DFT results

DFT (r2SCAN) gives Bi₂CeLi₃ [P3̄m1] ((101̄0) in-plane biaxial strain of +1.5%, no out-of-plane cell relaxation) (remark: without LO-TO splitting) a highest phonon wavenumber at q = 0 (without LO–TO splitting) of 347 cm-1.
DFT (PBEsol) predicts that GaPdLa [P6̄m2] (remark: without LO-TO splitting) has a highest phonon wavenumber at q = 0 (without LO–TO splitting) of 190 cm-1.
PET-OMat-S (machine-learned potential) predicts that Zn₂CaSe₃ [P3m1] has a cell volume per atom of 27.2 Å³ per atom.
WC gives Cd2Mg2S3Se [Pmm2] a computed smallest valence-to-conduction band gap at the same k-point of 1.612 eV.
DFT (PBEsol) predicts that AgRb₂F₃ [Immm] (remark: doubtful) has a harmonic mean of the directional hole effective masses of 4.540 m0.
DFT (PBEsol) gives Ga₂Al₂PAsSb₂ [Amm2] an isotropic shear modulus μ (Hill approximation) of 35.86 GPa, a VRH Young's modulus of 90.47 GPa, a highest Γ-point phonon frequency of the simulation cell of 379.6 cm-1, a ΔE_mix vs. Amm2 Ga₄PAsSb₂ and Amm2 Al₄PAsSb₂ of 3.764 meV per atom, a Poisson's ratio (Hill) of 0.261 and a Vickers hardness (empirical model) of 5.415 GPa.
HSE06+SOC gives Nd₂PSb [P4/mmm] (remark: not the ground state) a computed band gap Eg of 0.00 eV.
PET-OMat-S (machine-learned potential) gives CdGeN2 [I-4m2] (remark: without LO-TO splitting) a highest phonon wavenumber at q = 0 (without LO–TO splitting) of 912 cm-1.
rSCAN predicts that full-Heusler FeCo₂Si ((001) in-plane biaxial strain of +2.25%, no out-of-plane cell relaxation) has a density of states within about 0.2 eV of the Fermi energy of 0.167 states/eV per atom, an average vF of 9.375 10⁵ m/s, a spin polarisation of the electronic states near the Fermi level of 76.96 % and a highest spin magnetic moment among all atomic sites of 3.120 μB. Measurements on unstrained FeCo2Si (L2_1 full Heusler, Fm-3m) find an ordered moment of 2.6 μB (for Fe, 300 K, XMCD at L2).
hybrid DFT (HSE06) gives CdBeGe₂P₄ [I4̄] a ΘD (elastic) of 436.9 K.
HISS predicts that VMgO₃ [Cmcm] (biaxially strained by -0.8% in the (100) plane) has a computed band gap Eg of 5.47 eV.
DFT (PBEsol) gives Co₄MgTe₂Se₃ [P1] a net magnetic moment μ of 0.20 μB/atom.